| compound | space group | system | functional | remark | result | experimental value |
|---|---|---|---|---|---|---|
| B2 RhAl | Pm-3m | - | r²SCAN | - | D(E) averaged from about 0.2 eV below to about 0.2 eV above E_F 0.241 states/eV per atom; avg. Fermi velocity v_F 6.085 10⁵ m/s; G_VRH 106.3 GPa; isotropic Young's modulus in the Voigt–Reuss–Hill (VRH) scheme 274.0 GPa; single-crystal elastic constant C11 330.9 GPa; single-crystal elastic constant C12 158.6 GPa | - |
| orthorhombic ZrTi3S8 | Cmmm | - | GGA-PBEsol | doubtful: it includes the strain energy of another functional's geometry | formation energy -1.3 eV/atom | - |
| rhombohedral RuCo2PtSi8 | R3m | - | PET-OMat-S (machine-learned potential) | without LO-TO splitting | highest optical phonon frequency at Γ 367 1/cm | - |
| tetragonal InAu2N | P4/mmm | - | GGA-PBEsol | doubtful | single-crystal elastic constant C11 188.8 GPa; single-crystal elastic constant C12 76.07 GPa; single-crystal elastic constant C13 38.82 GPa; single-crystal elastic constant C33 57.00 GPa; single-crystal elastic constant C44 -1.92 GPa | - |
| monoclinic BaPbHf2O6 | Cm | - | r²SCAN | - | ⟨d_NN⟩ (Hf site, 6-fold coordination) 2.079 Å | - |
| orthorhombic HfZr2TiN4 | Pmm2 | under biaxial strain of +3% in the (001) plane, other dimensions fixed | DFT-LDA | - | D(E) averaged from about 0.2 eV below to about 0.2 eV above E_F 0.384 states/eV per atom | - |
| tetragonal NaTaSO2 | P4/mmm | -2% equibiaxial strain in (110) | HSE06@PBE | - | calculated lowest direct bandgap 2.547 eV | - |
| orthorhombic WMoO6 | Pmm2 | - | GGA-PBE | - | V/N 14 Å3/atom | - |
| tetragonal TiCoAgAl | P4mm | - | MACE-MPA-0 (machine-learned potential) | - | V/N 15 Å3/atom | - |
| rutile HfO2 | - | +2.4% equibiaxial strain in (001) | GGA-PBE | - | calculated lowest direct bandgap 3.760 eV | unstrained HfO2 (monoclinic, P21/c): smallest direct gap = 5.61 eV (powder, 300 K, diffuse reflectance) |
| rock-salt SrTe | Fm-3m | -2.4% uniaxial strain along [001] | DFT-LDA | - | ΔE vs. the undeformed cell 6.734 meV atom⁻¹; uniaxial normal stress (compression negative) -2.660 GPa | - |
| matlockite (PbFCl) | - | - | PBE0 | - | calculated lowest direct bandgap 5.283 eV | band gap = 5.2 eV (single crystal, reflection spectroscopy) |